Computed values

* ordered Rb₀.₆K₀.₄I in Immm: LDA electron effective mass 0.30 electron masses
* AlB2-type YB2 in P6/mmm: HSE06 (remark: without LO-TO splitting) highest zone-center phonon 693 cm⁻¹
* NaNbO₂ in P6₃/mmc: PBEsol volume 11.0 Å³ per atom; vs lab value: volume = 11.01 Å³/atom (diffraction)
* PS₂ in P2₁: PBEsol+D3 calculated band gap 1.39 eV
* CrFeW₂ in Fm3̄m, with the lattice vectors of Ta₂CrFe: r2SCAN magnetic moment 0.50 μB per atom
* H₄I₂Rb₂SSe in Pmm2: r²SCAN+D3(BJ)-ATM calculated band gap 4.20 eV
* MgTi5 in P-6m2, at 10 GPa: OFR2 volume 16.2 Å³ per atom
* CuIn₃IrTi₃ in P6̄: r2SCAN volume 17.6 Å³ per atom
* AuIr₂Ti in P4/mmm: PET-OMAD-S (machine-learned potential) shear modulus (Hill average) 142.8 GPa, Young's modulus (Hill average) 361.3 GPa, elastic constant C11 402.0 GPa, elastic constant C12 175.3 GPa, elastic constant C13 189.6 GPa, elastic constant C33 394.4 GPa
* Hf₂Ir₂Y in Fmmm: PET-OMat-S (machine-learned potential) highest zone-centre vibration of the computed cell 194.4 cm⁻¹
* As₅Ba₃N₈O₆P in P1: SCAN (remark: doubtful: it includes the strain energy of another functional's geometry) energy of mixing from Ba3P6N8O6 and Ba3As6N8O6 in the P-3 structure 0.698 meV/atom
* Be₃Hg₅S₆Se₂ in P3m1: r2SCAN formation energy -0.44 eV per atom
* fluorite CdF2 in Fm-3m, -0.75% uniaxial strain along [111]: PBEsol volume 12.9 Å³ per atom; vs lab value: unstrained CdF2 (Fm-3m): volume = 13.03 Å³/atom (diffraction)
* In2SeS in Cm: HSE06+D3(BJ) calculated smallest direct gap 2.173 eV
* HfMg₂O₄ in Imma: HSE06 calculated smallest direct gap 6.002 eV
* GeTi₂ in I4/mmm: HISS volume 15.5 Å³ per atom
* AlPd in R3̄m: r2SCAN lattice constant a 4.317 Å, lattice constant c 5.283 Å, density 7.793 g/cm³, mean distance to the nearest neighbour 2.642 Å, mean distance from Pd to its 8 nearest neighbours 2.643 Å; vs lab value: AlPd (rhombohedral, R-3): density = 7.75 g/cm³ (298 K, X-ray density, X-ray diffraction)
* AsCs₂Rb in Fm3̄m: LDA formation energy -0.46 eV per atom
* Ba₅N₂S₂ in C2/m: r2SCAN (remark: doubtful: two programs disagree under PBEsol) lattice constant b 5.222 Å, lattice constant c 8.403 Å
* CuTi₃Zn₂ in P4/mmm: PBEsol bulk modulus 127 GPa
* AsCu₃Se₄ in P4̄3m, under an applied pressure of 1.5 GPa: PBEsol lowest optical phonon at the zone centre (negative if imaginary) 56.17 cm⁻¹
* LaSe2 in Immm, +1.5% biaxial strain in the (010) plane: r²SCAN0+SOC calculated band gap 2.73 eV; vs lab value: LaSe2 (P21/c): band gap = 1.06 eV (film, optical transmission)
* YInO₃ (yttrium indium oxide) in Pna2₁, with the lattice vectors of BiInO₃: PBEsol0 calculated smallest direct gap 4.247 eV
* ordered ZnSn₀.₅Si₀.₅As₂ in I4̄2m, +1.6% (001) biaxial strain, out-of-plane dimension fixed: HSE06 calculated band gap 0.57 eV
* RbScO2 in P63/mmc, at 6 GPa: r2SCAN lowest optical phonon at the zone centre (negative if imaginary) 78.28 cm⁻¹
* AgIn₃Ir₂ in P4/mmm: PBEsol volume 17.5 Å³ per atom
* YHf2N3 in P-3m1: r2SCAN resistivity from phonons at 300 K (in the basal plane) 15.51 μΩ cm, resistivity from phonons at 300 K (along c) 14.88 μΩ cm, electron-phonon coupling constant λ 0.593, electrons' mean free path at 300 K 7.076 nm
* In3P2As in Pmn21: PET-OMAD-S (machine-learned potential) volume 26.3 Å³ per atom
* PSSc in P4/nmm: PBEsol+SOC (remark: doubtful: it includes the strain energy of another functional's geometry) formation energy -1.49 eV per atom
* ordered CaS₀.₅Se₀.₅ in P4/mmm: HSE06 calculated band gap 3.21 eV
* GaRe₅ in Cmmm: PBEsol density of states within about 0.2 eV of the Fermi level 0.964 states/eV per atom
* As₂BaCaZn in Cmc2₁: r2SCAN hole mass (harmonic mean over directions) 0.363 m_e